crystal & symmetry & case & experiment & method & remark & result \\
\hline
ordered ZnSn$_{0.5}$Ge$_{0.5}$O$_3$ & C2/m & ε_[001] = +2%, uniaxial & - & PBEsol & - & V/N 11.6 Å³ per atom \\
Cd4SSeTe2 & P3m1 & +0.75% biaxial strain in the (0001) plane & - & r²SCAN & - & elastic strain energy 0.616 meV per atom; half-trace of the in-plane stress tensor (compression negative) 0.561 GPa \\
Sn3Ge4Si3 & Cm & - & - & PBEsol & doubtful: it relaxed to a cell whose proportions differ from the given one's by over 8%; without LO-TO splitting & maximum zone-center phonon frequency (no LO-TO splitting) 402 cm⁻¹ \\
LaF$_3$ & Pnma & uniaxial ε_[100] = +1%, ε$_⊥$ = 0 & - & PBEsol & doubtful: the result may have an error that comes from the set-up or the analysis & hole effective mass (harmonic mean over directions) 7.321 m_0 \\
Ba3SrSi8 & Cmmm & - & - & SevenNet-l3i5 (machine-learned potential) & - & formation enthalpy -0.34 eV/atom \\
Sb$_2$Se$_2$Te & R$\bar{3}$m & - & - & rVV10 & - & modulus of rigidity (Hill average) 22.18 GPa; Young's modulus E in the Hill approximation 55.73 GPa; elastic constant C$_{11}$ 78.58 GPa; elastic constant C$_{12}$ 24.49 GPa; elastic constant C$_{13}$ 25.32 GPa; elastic constant C$_{33}$ 46.12 GPa \\
CsCl-type TlI & - & - & - & r²SCAN & - & hole effective mass (harmonic mean over directions) 0.584 m_0 \\
orthorhombic TiNiSi & Pnma & ε_[010] = -3%, uniaxial & unstrained TiNiSi (Pnma): volume 13.19 Å³/atom (diffraction) & MACE-MPA-0 (machine-learned potential) & - & V/N 13.2 Å³ per atom \\